formula, symmetry, system, theory, remark, result, lab value
Co2Al5, P63/mmc, -, B3LYP, -, magnetization M 0.00 μB/atom, -
hexagonal Sc₂Al, #194, -, AM05, -, formation energy from the elements -0.34 eV atom⁻¹, -
Ta₄AlC₃ MAX phase, -, -, AM05, -, cell volume per atom 12.5 Å³ per atom, "volume 12.64 Å³/atom (293 K, diffraction)"
orthorhombic K₂AgVS₄, #70, -, revTPSS, -, cell volume per atom 26.6 Å³ per atom, volume 26.18 Å³/atom (diffraction)
monoclinic KOH, #14, -, PBE+D3, -, formation energy from the elements -1.42 eV atom⁻¹, "KOH (monoclinic, P21/m): formation enthalpy -424.7 kJ/mol (298.15 K)"
orthorhombic CaZrO₃, -, on the r2SCAN structure, "AFQMC, under hydrostatic pressure", "in a supercell of 20 atoms, carried to the infinite crystal by the RPA", B0 170 GPa, bulk modulus 154 GPa
monoclinic GeP, #12, -, BEEF-vdW, -, theoretical E_gap 1.06 eV, band gap 0.9 eV
GGG (Gd₃Ga₅O₁₂), -, -, HSEsol, in its own antiferromagnetic order, magnetization M 0.00 μB/atom, -
yttrium gallium garnet (Y₃Ga₅O₁₂), -, -, "PBEsol, Reuss's bound at 300 K, on the crystal relaxed again in that", -, B0 162 GPa, "bulk modulus 175 GPa (garnet, single crystal, from measured elastic constants, Brillouin scattering)"
xenotime YPO4, I41/amd, on the r2SCAN structure, PBE0, -, theoretical smallest direct gap 8.79 eV, "optical gap 8.55 eV (powder, 7 K, exciton peak in VUV luminescence excitation spectrum)"
CoSn-type RhPb, -, -, DFT (PBE), -, formation energy from the elements -0.06 eV atom⁻¹, formation enthalpy -33 kJ/mol (high-temperature direct synthesis calorimetry)
zinc-blende CdTe, F-43m, -, r2SCAN+D3, "of the electrons alone, at long wavelengths", n 2.74; optical birefringence 0.000, refractive index 2.74 (at 1550 nm)
orthorhombic Ag₂CrO₄, -, -, optB86b-vdW, -, lattice parameter along the a axis 9.981 Å; cell length b 6.931 Å; lattice constant c 5.547 Å, "a = 10.065, b = 7.013, c = 5.538 Å (powder X-ray diffraction, on the paper's own axes)"
ScMn₂ Laves phase, -, -, PBE0, -, spin contribution to the Mn magnetic moment 4.17 μ_B, -
tetragonal Li₂B₄O₇, #110, -, r2SCAN+D3, -, formation energy from the elements -2.61 eV atom⁻¹, formation enthalpy -804 kcal/mol (298 K)
rhombohedral GdFe₃(BO₃)₄, #155, -, r2SCAN+D3, -, cell volume per atom 10.0 Å³ per atom, "volume 9.87 Å³/atom (297 K, diffraction)"
type-I clathrate K₄Si₂₃, -, -, r2SCAN meta-GGA, -, lattice parameter along the a axis 10.285 Å, a = 10.275 Å (clathrate I)
LiNO3, R-3c, -, "PET-MAD (a learned potential that was trained on r2SCAN), at its own relaxed structure and not DFT's", -, cell volume per atom 9.5 Å³ per atom, -
rutile MnF₂, #136, -, optB88-vdW, -, B0 91 GPa, "bulk modulus 89.1 GPa (rutile, 293 K, isothermal, Hill average of single-crystal constants, pulse ultrasonic)"
chalcopyrite CdSiAs₂, #122, -, revPBE+D3, -, static relative permittivity 15.0, -
pyrochlore Yb₂Ti₂O₇, -, -, RPBE, -, theoretical E_gap 0.00 eV, -
beta-GaS, #194, -, LAK, -, cell volume per atom 22.9 Å³ per atom, volume 21.57 Å³/atom (diffraction)
tetragonal CuAs₂O₄, #135, -, "MS2, Reuss's bound, as under hydrostatic pressure", -, B0 22 GPa, -
C40 VSi2, P6422, -, revPBE, -, cell volume per atom 12.9 Å³ per atom, volume 12.82 Å³/atom (diffraction)
FeGe(OH)6, P1, -, B3LYP, -, orientation-averaged shear modulus G 46.5 GPa; isotropic Young's modulus 115 GPa; ν (polycrystalline) 0.237, -
spinel CuRh2S4, Fd-3m, -, optB86b-vdW, -, longitudinal sound speed 5.37 km s⁻¹; transverse sound velocity 2.43 km s⁻¹; Debye temperature θD 318 K, -
alpha-NbO₂, -, -, HSE06 hybrid DFT, -, cell volume per atom 11.6 Å³ per atom, volume 11.69 Å³/atom (diffraction)
monoclinic GaBr₃, #14, -, B3LYP, it relaxed far from the starting structure, cell volume per atom 132.6 Å³ per atom, volume 32.76 Å³/atom (diffraction)
Cu2CdSiS4, Pmn21, -, SCAN, -, lattice parameter along the a axis 7.591 Å; cell length b 6.427 Å; lattice constant c 6.224 Å, "a = 7.6, b = 6.48, c = 6.25 Å (diffraction, on the paper's own axes)"
Na2SiO3, Cmc21, -, r2SCAN+D3, -, cell volume per atom 12.5 Å³ per atom, volume 12.58 Å³/atom (diffraction)
tetragonal YCrO₄, #141, -, "r2SCAN+U, Reuss's bound at 300 K", -, B0 131 GPa, "bulk modulus 136 GPa (zircon, powder, 300 K, high-pressure XRD)"
orthorhombic Ba₂GdInSe₅, #36, -, revPBE+D3, -, spin contribution to the Gd magnetic moment 6.89 μ_B, -